Calculated properties

| Crystal | Space group | Case | Method | Remark | Result | expt. |
|---|---|---|---|---|---|---|
| PbCo2F6 | P-31m | - | PBEsol | - | largest local spin magnetic moment μ_spin 2.667 μ_B | - |
| diyttrium carbide electride | R-3m | [0001], [11-20] shear strain component = +1.8% | PBEsol | - | computed band gap E_g 0.0 eV | unstrained Y2C (R-3m): band gap 0 eV (metallic, no gap) |
| SrIr2SiGe | I4mm | - | TM | - | computed band gap E_g 0.0 eV | - |
| PdNi3B2 | Fmm2 | +1% [100] uniaxial strain | PBEsol | - | volume per atom 9 Å3/atom | - |
| CeCu2P2 | I4/mmm | - | PBEsol | doubtful | electronic density of states near the Fermi level (within about 0.2 eV) 1.047 states/eV per atom | - |
| CdZn3O4 | Cm | - | GW (G0W0 from PBE) | - | computed smallest direct gap 1.131 eV | CdZn3O4 (alloy, P63mc): band gap 2.46 eV (film, near-band-edge luminescence) |
| Cr3Mo3Si2 | R-3 | P = 5 GPa | PBEsol | - | volume per atom 13 Å3/atom | - |
| Y2PdMn3Ga4 | P-4m2 | - | PET-OMat-S (machine-learned potential) | doubtful: it relaxed to a cell whose proportions differ from the given one's by over 8% | incompressibility 58 GPa | - |
| HfMn2As2 | I4/mmm | (110) in-plane biaxial strain of +1% | r2SCAN+SOC | - | volume per atom 15 Å3/atom | - |
| CsGeO6Cl | P312 | - | PBEsol | doubtful: two programs disagree under PBEsol | hole effective mass (harmonic mean over directions) 5.371 mₑ | - |
| La2FeRhGe4 | Amm2 | - | MACE-MPA-0 (machine-learned potential) | - | modulus of rigidity (Hill average) 42.77 GPa; Young's modulus E in the Hill approximation 109.1 GPa; Poisson's ratio ν_H in the Hill approximation 0.276; polycrystalline P-wave velocity 4.328 km/s; S-wave velocity of the polycrystalline material 2.408 km/s; elastic Debye temperature θ_D 291.9 K | - |
| Nb6AgPd3 | Amm2 | - | PBEsol | - | incompressibility 190 GPa | - |
| V5Mo4 | P-3m1 | same cell size and shape as Nb5Mo4 | HISS | - | computed band gap E_g 0.0 eV | - |
| ordered SnS1.5Se0.25Te0.25 | P3m1 | - | vdW-DF-cx | doubtful: it includes the strain energy of another functional's geometry | E_f -0.5 eV per atom | - |
| Tl4F3Br | Pmmm | - | LDA | doubtful: it includes the strain energy of another functional's geometry | E_f -1.4 eV per atom | - |
| Mn3N | P6322 | - | HSE12s | - | largest local spin magnetic moment μ_spin 3.365 μ_B | - |
| CaCuAs | P4/nmm | - | PET-MAD-S 1.6 (machine-learned potential) | - | incompressibility 61 GPa | - |
| Ru2CoAl4 | P4/mmm | - | rev-vdW-DF2 | - | E_f -0.5 eV per atom | - |
| AgCuCdSiTe4 | I-4 | - | PBEsol | - | computed smallest direct gap 0.246 eV | - |
| BaLa2O4 | Fd-3m | - | HSE06 | - | E_f -3.3 eV per atom | - |
| Y3ScAl4O12 | Pm | - | r2SCANh | - | computed smallest direct gap 6.410 eV | - |
| Mn7S2Te5 | R3m | - | MACE-MPA-0 (machine-learned potential) | without LO-TO splitting | highest optical phonon frequency at Γ 278 cm-1 | - |
| orthorhombic calcium zirconate | Pnma | - | optB88-vdW | - | computed band gap E_g 4.1 eV | - |
| Fe2V2O7 | C2/c | - | HSE06 | - | E_f -2.2 eV per atom | - |
| CdRhF6 | P-31c | - | MACE-MPA-0 (machine-learned potential) | - | volume per atom 15 Å3/atom | - |
| LaHfNO2 | Pmma | - | r2SCAN | - | electron effective mass 0.56 mₑ | - |
| Cr8Co | I4/mmm | +4.5% biaxial strain in the (001) plane, other dimensions held | r2SCAN | doubtful | electronic density of states near the Fermi level (within about 0.2 eV) 0.859 states/eV per atom; spin polarization P close to the Fermi level 5.19 %; largest local spin magnetic moment μ_spin 1.883 μ_B; strain energy 56.06 meV/atom; average in-plane normal stress (+ tensile, − compressive) 11.20 GPa | - |
| In2GaAs3 | C2/m | (001) in-plane biaxial strain of -1% | r2SCAN | - | volume per atom 22 Å3/atom | - |
| Cu6Ge | R-3m | - | MACE-MPA-0 (machine-learned potential) | - | elastic stiffness constant C11 200.8 GPa; elastic stiffness constant C12 104.0 GPa; elastic stiffness constant C13 73.87 GPa; elastic stiffness constant C33 230.9 GPa; elastic stiffness constant C44 20.63 GPa | - |
| niobium dioxide | I41/amd | - | r2SCAN | - | S-wave velocity of the polycrystalline material 4.156 km/s; elastic Debye temperature θ_D 605.7 K | NbO2 (tetragonal, I41/a): transverse speed of sound 4.069 km/s (298 K, Hill average from single-crystal constants, ultrasonic pulse), Debye temperature 597.1 K (298 K, from elastic constants, Hill average from single-crystal constants, ultrasonic pulse) |
| FeRh2S4 | P-1 | +2% [001] uniaxial strain | r2SCAN | - | largest local spin magnetic moment μ_spin 3.314 μ_B; strain energy 2.805 meV/atom; uniaxial tensile stress (negative in compression) 2.738 GPa | - |
| Ge4Sb2S7 | R-3m | -2% uniaxial strain along [1-100] | r2SCAN+rVV10 | doubtful | electron effective mass 0.22 mₑ | - |